{"compound": "Ba1 Hf2 O6 Sr1", "space_group": "P4/mmm, No. 123", "system": "P4/mmm configuration, 33% heteroatomic pairs", "method": "HSE06@PBE", "calculated energy gap [eV]": 5.4}
{"compound": "Bi1 Cs2 Mg2 Sb1", "space_group": "P4mm, No. 99", "method": "PBE+D3(BJ)", "calculated minimum direct band gap [eV]": 0.853}
{"compound": "Cu2InAlO4", "space_group": "P-3m1", "system": "on the lattice of Cu2GaAlO4", "method": "GGA-PBEsol", "remark": "without LO-TO splitting", "highest-frequency Γ mode without LO–TO splitting [cm-1]": 863}
{"compound": "delta-titanium dihydride", "method": "rSCAN", "average volume per atom [Å³/atom]": 7, "experimental value": "volume 7.25 Å³/atom (diffraction)"}
{"compound": "MoP (molybdenum phosphide)", "space_group": "P6_3/mmc, No. 194", "system": "+1% equibiaxial strain in (0001)", "method": "GGA-PBEsol", "average volume per atom [Å³/atom]": 14, "experimental value": "unstrained MoP (P-6m2): volume 14.35 Å³/atom (diffraction)"}
{"compound": "ordered Hf0.6Ti0.4N", "space_group": "I4/mmm, No. 139", "method": "PET-OMat-S (machine-learned potential)", "average volume per atom [Å³/atom]": 11}
{"compound": "As2 O6 Pb1", "space_group": "P-31m, No. 162", "system": "lattice parameters set to HgAs2O6 values", "method": "GGA-PBEsol", "lowest zone-center optical phonon frequency (negative if imaginary) [cm-1]": 104.4}
{"compound": "Cd2 Mg1 O6 Zn3", "space_group": "Cm, No. 8", "method": "HSE06@PBE", "calculated energy gap [eV]": 2.1}
{"compound": "Li4Cd2SnGeS8", "space_group": "Pm", "system": "at 2 GPa", "method": "PBE+D3(BJ)", "calculated minimum direct band gap [eV]": 2.284}
{"compound": "ordered In0.5Ga0.5Sb", "space_group": "P3m1, No. 156", "system": "-3.6% equibiaxial strain in (10-10)", "method": "LDA", "strain energy [meV atom⁻¹]": 25.85, "half-trace of the in-plane stress tensor (compression negative) [GPa]": -3.799}
{"compound": "Hf2ZrNbO8", "space_group": "Cmmm", "method": "LAK", "calculated energy gap [eV]": 0.0}
{"compound": "anti-K2NiF4-type Sr4Sb2O", "method": "SevenNet-l3i5 (machine-learned potential)", "remark": "without LO-TO splitting", "highest-frequency Γ mode without LO–TO splitting [cm-1]": 288}
{"compound": "F2 Mn4 O9 Pb2", "space_group": "C2/m, No. 12", "method": "PBE+U", "largest local spin magnetic moment μ_spin [μB]": 3.230}
{"compound": "MgZnO2", "space_group": "P-4m2", "system": "+1% biaxial strain in the (001) plane", "method": "PET-MAD-S 1.6 (machine-learned potential)", "strain energy [meV atom⁻¹]": 0.711, "half-trace of the in-plane stress tensor (compression negative) [GPa]": 0.926}
{"compound": "Co1 Mn1 Ni1 Pt1", "space_group": "Imma, No. 74", "system": "-3% equibiaxial strain in (001), other strain components zero", "method": "MACE-MPA-0 (machine-learned potential)", "strain energy [meV atom⁻¹]": 40.51, "half-trace of the in-plane stress tensor (compression negative) [GPa]": -18.09}
{"compound": "L12 Pt3Sn", "method": "GGA-PBE", "density of states at the Fermi level [states/eV per atom]": 0.319, "avg. Fermi velocity vF [10⁵ m/s]": 2.866}
{"compound": "Hf1 O8 Si3", "space_group": "C222, No. 21", "method": "GGA-PBEsol", "remark": "without LO-TO splitting", "highest-frequency Γ mode without LO–TO splitting [cm-1]": 926}
{"compound": "BN", "space_group": "Fmm2", "system": "-3% uniaxial strain along [010], other dimensions held", "method": "PBE0", "calculated minimum direct band gap [eV]": 6.654, "experimental value": "BN (hexagonal (layered), P63/mmc): smallest direct gap 6.42 eV (film, 300 K, photocurrent excitation spectroscopy)"}
{"compound": "K1 Li1 O6 Ta2", "space_group": "C2, No. 5", "system": "-1% equibiaxial strain in (010)", "method": "LDA", "harmonic average of the effective mass of holes over crystal directions [m_e]": 1.528}
{"compound": "Au1 Ba2 Cl8 Sc1", "space_group": "P4mm, No. 99", "method": "GGA-PBE", "remark": "doubtful", "density of states within about 0.4 eV of the Fermi energy [states/eV per atom]": 0.192}
{"compound": "Pb2MnHgO4", "space_group": "P4/mmm", "system": "at 5 GPa", "method": "GGA-PBE", "volume change [%]": -12.36}
{"compound": "delta′-niobium mononitride", "system": "+3% equibiaxial strain in (0001)", "method": "PET-OMat-S (machine-learned potential)", "remark": "without LO-TO splitting", "highest-frequency Γ mode without LO–TO splitting [cm-1]": 627}
{"compound": "tetragonal BaTiO3", "space_group": "P4mm", "system": "-3% uniaxial strain along [001]", "method": "GGA-PBE", "effective mass of electrons [m_e]": 0.63, "experimental value": "BaTiO3 (P4mm): electron mass 6.5 m_e (n-type)"}
{"compound": "Nb1 Pt1 S2 Se2", "space_group": "P3m1, No. 156", "method": "r²SCAN+rVV10", "density of states within about 0.2 eV of the Fermi energy [states/eV per atom]": 0.395}
{"compound": "C5 Hf2 Si4", "space_group": "R-3m, No. 166", "method": "rVV10", "calculated energy gap [eV]": 0.0}
{"compound": "C3Si", "space_group": "P3m1", "method": "GGA-PBEsol", "enthalpy of formation [eV/atom]": 0.4}
{"compound": "wurtzite SiGe", "space_group": "P63mc", "system": "at 2 GPa", "method": "r²SCAN", "average volume per atom [Å³/atom]": 21}
{"compound": "hexagonal gallium(III) phosphide", "method": "GGA-PBEsol", "B0 [GPa]": 85, "experimental value": "GaP (F-43m): bulk modulus 88.7 GPa"}
{"compound": "Mo3 S8 Ta1", "space_group": "P-6m2, No. 187", "system": "uniaxially strained by +4.5% along [0001]", "method": "GFN1-xTB (tight binding)", "remark": "doubtful: it relaxed to a cell whose proportions differ from the given one's by over 8%", "density of states within about 0.4 eV of the Fermi energy [states/eV per atom]": 0.203, "strain energy [meV atom⁻¹]": 7.179, "applied uniaxial stress (σ > 0 for tension) [GPa]": 2.531}
{"compound": "Au2 Sc1", "space_group": "I4/mmm, No. 139", "method": "r²SCAN", "density of states within about 0.2 eV of the Fermi energy [states/eV per atom]": 0.340, "avg. Fermi velocity vF [10⁵ m/s]": 6.058}
{"compound": "Zn2SSe", "space_group": "P3m1", "system": "+4.5% uniaxial strain along [11-20]", "method": "revTPSS", "calculated energy gap [eV]": 1.4}
{"compound": "AlTaO4", "space_group": "Pbcn", "system": "-0.5% biaxial strain in the (001) plane", "method": "PET-MAD-S 1.6 (machine-learned potential)", "strain energy [meV atom⁻¹]": 0.694, "half-trace of the in-plane stress tensor (compression negative) [GPa]": -2.224}